Computed values

Within DFT-r2SCAN, Sr₅CaO₆ (space group C2/m) is found to have a volume per atom of 16.6 Å³ per atom.

ReGaGe (space group I4mm) was studied in DFT-r2SCAN, where its volume per atom equals 14.4 Å³ per atom.

Within r2SCAN+U, CrIr₂V₃O₁₂ (space group Cmmm) is found to have a volume per atom of 10.1 Å³ per atom.

NiCr4Te4 (space group P-43m) was studied in DFT-r2SCAN, where its volume per atom equals 22.0 Å³ per atom.

Li6CuB4O10 (space group P-1) was studied in r2SCAN+U, where its volume per atom equals 9.4 Å³ per atom. When Li6CuB4O10 (P1) is measured, the volume is 9.40 Å³/atom (153 K, diffraction).

Within r2SCAN+D4, Bi₂HgSe₂S₂ (space group R-3m) is found to have a volume per atom of 26.0 Å³ per atom.

NaSrHgBi (space group F-43m) was studied in r2SCAN+rVV10, where its volume per atom equals 30.0 Å³ per atom.

La₄Ti₂W₇O₂₇ (space group P321) was studied in DFT-r2SCAN, where its volume per atom equals 13.1 Å³ per atom.

Within DFT-r2SCAN, NiCu4Al5 (space group C2/m) is found to have a volume per atom of 13.4 Å³ per atom.

Al2TeSe (space group R3m) was studied in r2SCAN+rVV10, where its volume per atom equals 28.1 Å³ per atom.

Sr₅Rh₂Pd₂Ge₄H₅F (space group I-4m2) was studied in DFT-PBEsol, where its volume per atom equals 17.6 Å³ per atom.

NiPdO₃ (space group R-3) was studied in DFT-r2SCAN, where its volume per atom equals 10.2 Å³ per atom.

V₃SbO₁₀ (space group Pc) was studied in r2SCAN+rVV10, where its volume per atom equals 13.8 Å³ per atom.

YScB₂N₄ (space group R-3m) was studied in DFT-r2SCAN, where its volume per atom equals 12.9 Å³ per atom.

CaPt₃O₆ (space group C2/m) was studied in DFT-r2SCAN, where its volume per atom equals 14.4 Å³ per atom.

Within DFT-HSE06, LiZn₂InTe₄ (space group I-4) is found to have a volume per atom of 30.8 Å³ per atom.

Within r2SCAN+rVV10, ZnHf₄Se₈ (space group Pmma) is found to have a volume per atom of 23.9 Å³ per atom.

CdInGaGeN₄ (space group Pc) was studied in r2SCANh, where its volume per atom equals 13.1 Å³ per atom.

Ti₂GeO₆ (space group P4₂/mnm) was studied in DFT-r2SCAN, where its volume per atom equals 10.1 Å³ per atom.

Within DFT-r2SCAN, Ti₃Ta₄W₁₂Ru₄Os₄Sn₃ (space group Cmmm) is found to have a volume per atom of 15.8 Å³ per atom.

HfZrS₆ (space group Pm) was studied in HSE06+D3, where its volume per atom equals 19.7 Å³ per atom.

Within DFT-HSE06, SrTeO₃ (space group P2₁/c) is found to have a volume per atom of 17.4 Å³ per atom. Experimentally, SrTeO3 (C2) has a volume of 17.89 Å³/atom (295 K, diffraction).

HfNbC₂ (space group P6₃/mmc) was studied in DFT-r2SCAN, where its volume per atom equals 12.0 Å³ per atom.

Within HSEsol, MnCrVO₆ (space group P-42₁m) is found to have a volume per atom of 9.2 Å³ per atom.